DFT results

According to PBE+D3(BJ), Ga2SSe3Tl2 (P3m1) has an elastic constant C44 of 8.53 GPa.

At the PBE level, AlN6Sc5 (P31m) (on the lattice of Ga5AlN6) shows a lowest optical phonon at the zone centre (negative if imaginary) of 140.2 cm⁻¹, a mean electronic relative permittivity of 6.429, a long-wavelength refractive index (mean over directions) of 2.536 and a birefringence (extraordinary less ordinary index) of 0.039.

According to PBE, niobyl arsenate (P4/nmm) (remark: doubtful) has a hole mass (harmonic mean over directions) of 2.071 m_e.

At the PET-OMat-S (machine-learned potential) level, In2Ni3 (R-3m) (remark: without LO-TO splitting) shows a highest zone-center phonon of 246 cm⁻¹.

At the PBE+D3(BJ) level, zirconium silicon telluride (P4/nmm) (remark: without LO-TO splitting) shows a highest zone-center phonon of 338 cm⁻¹.

According to r2SCAN+D3(BJ), In (I-43d) (-2% biaxial strain in the (001) plane) (remark: doubtful: the k-mesh, or the interpolation on it, may be too coarse) has a density of states within about 0.2 eV of the Fermi level of 0.466 states/eV per atom.

At the PBE+D3(BJ) level, S2Te2VZr (P3m1) shows a magnetic moment of 0.0 μB per atom.

At the PBE level, niobium trialuminide (I4/mmm) (on the lattice of MoAl3) shows a density of states within about 0.2 eV of the Fermi level of 0.121 states/eV per atom.

According to PBE+D3(BJ), NbSe5Te3W3 (Cm) (+3% biaxial strain in the (100) plane, other dimensions held) has a mean distance to the nearest neighbour of 2.608 Å, a shortest distance from Te to its first shell of neighbours of 2.728 Å and a longest distance from Te to its first shell of neighbours of 2.740 Å.

At the PBEsol level, Al2CoPt (P4/mmm) shows a density of states within about 0.2 eV of the Fermi level of 0.374 states/eV per atom, a mean Fermi velocity of 5.902 10⁵ m/s, a spin polarisation near the Fermi level of 16.27 %, a shear modulus (Hill average) of 72.51 GPa, a Young's modulus (Hill average) of 193.4 GPa and an elastic constant C11 of 232.7 GPa.

At the r2SCAN level, O4RuW (Cmmm) (-2.4% biaxial strain in the (001) plane) shows a density of states within about 0.2 eV of the Fermi level of 0.586 states/eV per atom.

At the HSE06 level, InN4Sc2Y (Pmm2) (-2% biaxial strain in the (001) plane) shows a calculated band gap of 1.7 eV.

At the PET-OMat-S (machine-learned potential) level, AlSiZn2 (Fm-3m) (at 12 GPa) shows a volume of 14 Å³ per atom.

According to HSE06@PBE, a 2D sheet of MoS5SeW2 (-0.5% uniaxial strain along a shortest lattice vector) (remark: doubtful) has an electron affinity of 3.6 eV.

At the r2SCAN level, O6PbSr2Zr (Fm-3m) shows a calculated band gap of 3.2 eV.

According to PET-MAD-S 1.6 (machine-learned potential), Hf3Zr2N5 (R-3m) (remark: without LO-TO splitting) has a highest zone-center phonon of 511 cm⁻¹.

At the PBEsol level, ordered Ta0.5Nb0.5P (Pmm2) (+2% uniaxial strain along [010]) shows an energy relative to the unstrained cell of 5.012 meV/atom and a uniaxial stress, positive in tension of 5.209 GPa.

At the PBE+D3(BJ) level, GaInSeTe (P-6m2) shows an elastic constant C33 of 36.70 GPa, an elastic constant C44 of 9.00 GPa and a Poisson's ratio (Hill average) of 0.258.

According to PBEsol, CPbSiSn (P3m1) has a density of states within about 0.2 eV of the Fermi level of 0.326 states/eV per atom.

At the PBEsol level, CN2NbW2 (C2) (+0.75% shear strain between [100] and [010]) shows a mean distance to the nearest neighbour of 2.179 Å, a shortest distance from C to its first shell of neighbours of 2.174 Å and a longest distance from C to its first shell of neighbours of 2.207 Å.

At the HSE06@PBE level, AlH3 (R-3c) shows a calculated band gap of 3.2 eV. In experiments on AlH3 (R-3c), the optical gap is 3.72 eV (powder, UV-vis diffuse reflectance absorption edge).

According to r2SCAN+rVV10, Ge2InSbTe5 (P3m1) (+0.8% uniaxial strain along [1-100]) has a lattice constant a of 4.231 Å, a lattice constant c of 17.37 Å, a density of 6.324 g/cm³, a mean distance to the nearest neighbour of 2.900 Å, a shortest distance from In to its first shell of neighbours of 2.894 Å and a longest distance from In to its first shell of neighbours of 3.115 Å. Experiment gives unstrained Ge2InSbTe5 (trigonal, P-3m1) a density of 6.4356 g/cm³ (X-ray density from lattice parameters).

According to rigid-ion Morse (force field), BaCaTi2O6 (P4mm) (+2% biaxial strain in the (001) plane) (remark: doubtful) has a volume of 12 Å³ per atom.

At the PBEsol level, alpha-GeTe (R3m) (+1.5% uniaxial strain along [11-20], other dimensions held) shows a calculated smallest direct gap of 0.548 eV.